Highest zone-center phonon (calculated without LO-TO splitting): calculated and measured

### wurtzite-stannite Cu2CdGeS4 (Pmn21)
| source | value | notes |
|---|---|---|
| r2SCAN | 388 cm⁻¹ | calculated |
| r2SCANh | 401 cm⁻¹ | calculated |
| r2SCAN+rVV10 | 394 cm⁻¹ | calculated |
| measured | 388 cm⁻¹ | powder, 295 K, micro-Raman |

### Fe2O3 (Ia-3)
| source | value | notes |
|---|---|---|
| r2SCAN | 655.3 cm⁻¹ | calculated |
| r2SCAN+U | 663 cm⁻¹ | calculated |
| SevenNet-0 (machine-learned potential) | 519.1 cm⁻¹ | calculated |
| measured | 635 cm⁻¹ | powder, Raman |

### C10H8Br2Fe (P21)
| source | value | notes |
|---|---|---|
| HSE06+D3(BJ) | 3283 cm⁻¹ | calculated |
| PET-OMat-S+D3(BJ) (machine-learned potential) | 3184 cm⁻¹ | calculated |
| r2SCAN+D3(BJ) | 3248 cm⁻¹ | calculated |
| rVV10 | 3164 cm⁻¹ | calculated |
| measured | 3110 cm⁻¹ | powder, 295 K, FTIR in KBr pellet |

### CsLiMoO4 (F-43m)
| source | value | notes |
|---|---|---|
| r2SCAN | 961.8 cm⁻¹ | calculated |
| SevenNet-l3i5 (machine-learned potential) | 904.8 cm⁻¹ | calculated |
| PBEsol | 943 cm⁻¹ | calculated |
| AM05 | 952.5 cm⁻¹ | calculated |
| PBE+U | 896 cm⁻¹ | calculated |
| PBE | 923.6 cm⁻¹ | calculated |
| measured | 925 cm⁻¹ | single crystal, stimulated Raman scattering |

### Rb2WCl6 (Fm-3m)
| source | value | notes |
|---|---|---|
| PBE | 335.9 cm⁻¹ | calculated |
| r2SCAN | 350.4 cm⁻¹ | calculated |
| PET-OMat-S (machine-learned potential) | 328.9 cm⁻¹ | calculated |
| measured | 348 cm⁻¹ | powder, Raman |

### HgS (P3121)
| source | value | notes |
|---|---|---|
| PBEsol | 223.7 cm⁻¹ | calculated |
| measured | 342 cm⁻¹ | Raman and infrared spectroscopy |
| measured | 347.6 cm⁻¹ | cinnabar, powder, Raman spectroscopy |

### Ca2(C2O4)Cl2·2H2O (C2/m)
| source | value | notes |
|---|---|---|
| r2SCAN | 3480 cm⁻¹ | calculated |
| measured | 3351 cm⁻¹ | powder, FTIR in KBr pellet |

### tetragonal AgInSe2
| source | value | notes |
|---|---|---|
| r2SCAN | 206.9 cm⁻¹ | calculated |
| PBEsol | 203.1 cm⁻¹ | calculated |
| LDA | 211.4 cm⁻¹ | calculated |
| PBE | 191.4 cm⁻¹ | calculated |
| r2SCAN+rVV10 | 212 cm⁻¹ | calculated |
| MACE-MPA-0+D3(BJ) (machine-learned potential) | 204.2 cm⁻¹ | calculated |
| HSE06 | 208.9 cm⁻¹ | calculated |
| MACE-MPA-0 (machine-learned potential) | 188.9 cm⁻¹ | calculated |
| measured | 219 cm⁻¹ | single crystal, polarised far-infrared reflectivity at room temperature |

### VO2(M1)
| source | value | notes |
|---|---|---|
| r2SCAN+U | 820 cm⁻¹ | calculated |
| PBEsol+U | 801 cm⁻¹ | calculated |
| measured | 710 cm⁻¹ | low-temperature phase, infrared-active, E perpendicular to a_m, infrared spectroscopy |

### C9H5F3MoO3 (P1)
| source | value | notes |
|---|---|---|
| HSE06+D3(BJ) | 3296 cm⁻¹ | calculated |
| r2SCAN+D3(BJ) | 3270 cm⁻¹ | calculated |
| PET-OMat-S+D3(BJ) (machine-learned potential) | 3200 cm⁻¹ | calculated |
| rVV10 | 3188 cm⁻¹ | calculated |
| measured | 3126 cm⁻¹ | ATR infrared spectroscopy |

### α-CO (P213)
| source | value | notes |
|---|---|---|
| r2SCAN+D3(BJ) | 2192 cm⁻¹ | calculated |
| LDA | 2212 cm⁻¹ | calculated |
| vdW-DF3-opt2 | 2116 cm⁻¹ | calculated |
| HSE06+D3 | 2235 cm⁻¹ | calculated |
| PET-OMat-S+D3(BJ) (machine-learned potential) | 2132 cm⁻¹ | calculated |
| measured | 2139 cm⁻¹ | Raman scattering |

### SrPO3F (P21/c)
| source | value | notes |
|---|---|---|
| HSE06 | 1213 cm⁻¹ | calculated |
| PBEsol | 1171 cm⁻¹ | calculated |
| r2SCAN | 1199 cm⁻¹ | calculated |
| SevenNet-0 (machine-learned potential) | 1139 cm⁻¹ | calculated |
| measured | 1192 cm⁻¹ | powder, ATR infrared spectroscopy |

### Bi2Fe4O9 (Pbam)
| source | value | notes |
|---|---|---|
| PBEsol+U | 811 cm⁻¹ | calculated |
| r2SCAN+U | 821 cm⁻¹ | calculated |
| measured | 812 cm⁻¹ | FTIR powder absorption |

### α-Ti3SiC2
| source | value | notes |
|---|---|---|
| r2SCAN | 682 cm⁻¹ | calculated |
| measured | 673 cm⁻¹ | highest Raman-active mode, A1g, Raman spectroscopy |

### low-temperature monoclinic BiPO4
| source | value | notes |
|---|---|---|
| r2SCAN | 1068 cm⁻¹ | calculated |
| measured | 1076 cm⁻¹ | FTIR of powder |

### PBr5 (Pbcm)
| source | value | notes |
|---|---|---|
| r2SCAN+rVV10 | 467 cm⁻¹ | calculated |
| measured | 474 cm⁻¹ | Raman spectroscopy |